Simulation summary

In the lab, Ti (P63/mmc) at ambient pressure shows a volume of 17.64 Å³/atom (diffraction). We ran vdW-DF on Ti in P6/mmm (at 6 GPa) and found that its average volume per atom is 16.8 A^3/atom.
When trigonal ScIn₂BN₄ in P3m1 is calculated with PBEsol, the average volume per atom is 13.0 A^3/atom.
Experimentally, Co (P63/mmc) has a volume of 11.07 Å³/atom (diffraction). We ran LDA on hcp cobalt in P6₃/mmc and found that its average volume per atom is 10.0 A^3/atom.
When tetragonal Co₅Ge₂Si₃ in P4/mmm ((001) plane strained biaxially by +0.75%) is calculated with PBEsol, the average volume per atom is 11.1 A^3/atom.
When orthorhombic HfSi₂O₆ in C222 is calculated with PBEsol, the average volume per atom is 17.0 A^3/atom.
When orthorhombic GeMoP₂F₄ in Amm2 is calculated with PET-MAD-S 1.6+D3(BJ) (machine-learned potential), the average volume per atom is 20.8 A^3/atom.
Measurements on NbAs (I41md) find a volume of 17.39 Å³/atom (diffraction). When tetragonal niobium arsenide in I4₁md is calculated with MACE-MPA-0 (machine-learned potential), the average volume per atom is 17.5 A^3/atom.
We ran revPBE on kesterite Cu₂HgSnS₄ and found that its average volume per atom is 22.7 A^3/atom.
We ran SevenNet-l3i5 (machine-learned potential) on tetragonal Co₂HfGa₂ in I4/mmm (under uniaxial strain of +1% in the [001] direction) and found that its average volume per atom is 14.6 A^3/atom.
When cubic tungsten trisulfide in Pm3̄m ((111) plane strained biaxially by -2.4%) is calculated with PBEsol, the average volume per atom is 24.6 A^3/atom.
When Ag4Br3Cl in Pm-3m is calculated with PBE, the average volume per atom is 24.3 A^3/atom.
When Ge3Si3N8 in P-6 is calculated with PBEsol, the average volume per atom is 11.4 A^3/atom.
When orthorhombic WTiO₄ in Cmmm ((001) plane strained biaxially by -1.5%) is calculated with revPBE, the average volume per atom is 11.1 A^3/atom.
We ran r2SCAN+rVV10 on monoclinic WMo₃O₁₂ in Pm and found that its average volume per atom is 12.3 A^3/atom.
When hexagonal Co₄NiGe in P6̄m2 (at p = 7.5 GPa) is calculated with r2SCAN, the average volume per atom is 10.9 A^3/atom.
We ran rVV10 on rhombohedral Mn₂SbPSe₆ in R3 ((0001) plane strained biaxially by +2.4%) and found that its average volume per atom is 24.9 A^3/atom.
We ran PET-OMat-S (machine-learned potential) on trigonal Zn₂SeS in P3m1 and found that its average volume per atom is 21.9 A^3/atom.
We ran r2SCAN on hexagonal tungsten triselenide in P6/mmm and found that its average volume per atom is 32.2 A^3/atom.
We ran PET-OMat-S (machine-learned potential) on tetragonal SmRhIn₅ in P4/mmm and found that its average volume per atom is 23.8 A^3/atom.
We ran PET-OMAD-S (machine-learned potential) on tetragonal Pb₂GaSbO₆ in P4/mmm ((100) plane strained biaxially by +2%) and found that its average volume per atom is 12.9 A^3/atom.
Experimentally, SiC (R3m) has a volume of 10.35 Å³/atom (diffraction). We ran PBEsol on hexagonal silicon carbide in P6₃/mmc and found that its average volume per atom is 8.4 A^3/atom.
We ran PBE on tetragonal Li₂CaSi in P4/mmm (ordered P4/mmm structure with 33% unlike-atom pairs) and found that its average volume per atom is 21.0 A^3/atom.
When monoclinic zirconium titanate in C2/m is calculated with PBEsol, the average volume per atom is 12.8 A^3/atom.
We ran r2SCAN on cubic Al₄Sb₃P in P4̄3m and found that its average volume per atom is 27.0 A^3/atom.